1. GeSi2 in C2/c: PBE cell volume per atom 21.5 Å3/atom
2. AuCuIn2O4 in C2/m: PET-OMat-S+D3(BJ) (machine-learned potential) cell volume per atom 14.4 Å3/atom
3. lithium tantalate (LiTaO3) in C2/m, monoclinic: PBEsol cell volume per atom 11.9 Å3/atom [experiment: LiTaO3 (R3c): volume 10.56 Å³/atom (diffraction)]
4. Ti6C5N in C2/m, monoclinic: PET-OMAD-S (machine-learned potential) cell volume per atom 9.8 Å3/atom